TaNO [C2/m], -0.8% biaxial strain in the (100) plane; MACE-MPA-0 (machine-learned potential); volume 14 A^3/atom [measured: unstrained TaNO (C2/m): volume = 13.51 Å³/atom (diffraction)]
Cu4AgPt3 [P2/m, no. 10]; GGA-PBEsol; ΔEf -0.1 eV atom⁻¹
InB2N3 [P6_3/m, no. 176]; LDA; me* 0.29 m₀
IrRuNb2O8 [Imm2, no. 44], +1.5% biaxial strain in the (001) plane; LDA; total magnetic moment per atom 0.0 μ_B/atom
Ir3Ru13 [P4/mmm, no. 123]; r²SCAN; total magnetic moment per atom 0.8 μ_B/atom
Cu2GeSSe2 [Cmc2_1, no. 36]; r2SCAN+rVV10; me* 0.07 m₀
Pt4Ca5 [C2/m, no. 12], +2.25% biaxial strain in the (001) plane; r²SCAN (remark: doubtful: the k-mesh, or the interpolation on it, may be too coarse); electronic DOS in a window of about ±0.2 eV centered on the Fermi energy 0.261 states/eV per atom
VNb2TaN4 [Pmm2, no. 25]; GGA-PBEsol; ΔEf -1.3 eV atom⁻¹
Ni4PtPdMn4 [P4/m, no. 83]; PET-OMat-S (machine-learned potential); ΔEf -0.1 eV atom⁻¹
ZnCoBa2N [P4/mmm, no. 123]; r²SCAN; volume 24 A^3/atom
Ta6CN5 [Amm2, no. 38]; GGA-PBEsol; ΔEf -1.2 eV atom⁻¹
Al2CuNiCo [P3m1, no. 156]; r2SCAN+rVV10; electronic DOS in a window of about ±0.2 eV centered on the Fermi energy 0.540 states/eV per atom
Mn3PO7 [R3m]; r²SCAN; electronic DOS in a window of about ±0.4 eV centered on the Fermi energy 0.304 states/eV per atom; DOS spin polarization near EF 100 %; maximum site-projected spin moment 3.717 μ_B
PtTiS2Te2 [P2/m, no. 10]; vdW-DF-cx; ΔEf -0.8 eV atom⁻¹
ordered Sn0.0625Ge0.875Si0.0625 [P3m1, no. 156]; r²SCAN; volume 23 A^3/atom
WNiO4 [P2/c, no. 13], spins parallel; HSE; total magnetic moment per atom 0.3 μ_B/atom
MgNa2Cl2Br2 [Cmmm, no. 65]; GGA-PBEsol; bulk modulus 18 GPa
Cu3Pt2Co [Pmmm, no. 47], +1.5% biaxial strain in the (001) plane; EAM (force field); strain energy Es 4.120 meV/atom; half-trace of the in-plane stress tensor (compression negative) 3.571 GPa
In5Fe [I4/mcm, no. 140]; LDA; total magnetic moment per atom 0.3 μ_B/atom
InZn4Cu5 [P4/mmm, no. 123], +1.6% uniaxial strain along [110]; LDA (VWN); electronic DOS in a window of about ±0.2 eV centered on the Fermi energy 0.235 states/eV per atom
Co3Mn2Ge [P-3m1, no. 164], at 6 GPa; GGA-PBEsol; second-order elastic constant C13 143.5 GPa; second-order elastic constant C33 475.5 GPa; second-order elastic constant C44 97.77 GPa; maximum site-projected spin moment 2.857 μ_B; Poisson's ratio (Voigt–Reuss–Hill average) 0.304; aggregate compressional wave velocity VP 6.721 km/s
Bi2SmO4Cl [P4/mmm, no. 123]; LDA+U+SOC; maximum site-projected spin moment 4.882 μ_B; maximum on-site orbital magnetic moment (absolute value) 1.821 μ_B
LaMgPS [R-3m]; PET-MAD-S 1.6 (machine-learned potential); bulk modulus 56 GPa
IrV7 [Im-3m, no. 229]; PET-OMAD-S (machine-learned potential); Voigt–Reuss–Hill shear modulus 61.77 GPa; Young's modulus (Voigt–Reuss–Hill average) 168.3 GPa; second-order elastic constant C11 326.4 GPa; second-order elastic constant C12 142.7 GPa; second-order elastic constant C44 47.12 GPa; Poisson's ratio (Voigt–Reuss–Hill average) 0.362